First-principles data

ZrSSe (P2_1/m), ε_biax = +0.75% in the (100) plane by HSE06+D3 → volume 25.0 Å³/atom
Ni5Ge (P2/m) by HSE06 (remark: doubtful: the cells may be in different spin or electronic states, so their differences needn't come from the stated change) → volume 11.2 Å³/atom
Pb3CdS3Se (R3m) by optB86b-vdW → volume 25.3 Å³/atom
SnHg3SeTe3 (P4/mmm) by HSE06 → volume 27.8 Å³/atom
SnCoLa3 (Pm-3m), ε_biax = -0.8% in the (111) plane by r²SCAN → volume 29.2 Å³/atom
cubic perovskite FeBaO3 by OFR2 → volume 11.8 Å³/atom; vs experiment: FeBaO3 (R3m): volume 13.08 Å³/atom (293 K, diffraction)
VNi5 (C2/m), +1% uniaxial strain along [001] by PBEsol → volume 10.7 Å³/atom
WZnAl2 (I-4m2), -1% biaxial strain in the (001) plane by PET-OMat-S (machine-learned potential) → volume 14.6 Å³/atom
ZrPtSSe3 (P3m1) by rVV10 → volume 23.5 Å³/atom
TaTi3C2 (P-3m1) by PBEsol → volume 13.0 Å³/atom
ordered Hg0.125Zn0.875S0.75Se0.25 (P3m1) by PBEsol → volume 20.7 Å³/atom
SrNb2O6 (C2/m) by HSE06 → volume 14.7 Å³/atom; vs experiment: SrNb2O6 (P21/c): volume 13.18 Å³/atom (diffraction)
La3CdO (Pm-3m) by r²SCAN → volume 26.3 Å³/atom
AlNaAsH (P6_3mc) by WC → volume 18.5 Å³/atom
ScAsS3Se (P1) by PBEsol → volume 23.7 Å³/atom
CdPbSSe (P3m1) by WC → volume 28.1 Å³/atom
Pt3TiS3Se5 (Pm) by rVV10 → volume 21.4 Å³/atom
rhombohedral BaBiO3 (R-3), +0.8% uniaxial strain along [0001] by HSE06 → volume 16.5 Å³/atom; vs experiment: unstrained BaBiO3 (R-3): volume 16.52 Å³/atom (diffraction)
ordered Ca2SnTe3.5Se0.5 (Pm) by HSE06 → volume 32.0 Å³/atom
PdB4 (R-3m) by PBEsol → volume 8.1 Å³/atom
CsZn2 (Imma) by r²SCAN → volume 38.1 Å³/atom
AgMoZr2 (P4/mmm) by SCAN → volume 19.2 Å³/atom
Ga3Mo3Nb3Ti2Sc (Cmm2) by r²SCAN → volume 16.5 Å³/atom
CsRbV2N4 (F-43m), -2% uniaxial strain along [110] by LDA → volume 17.2 Å³/atom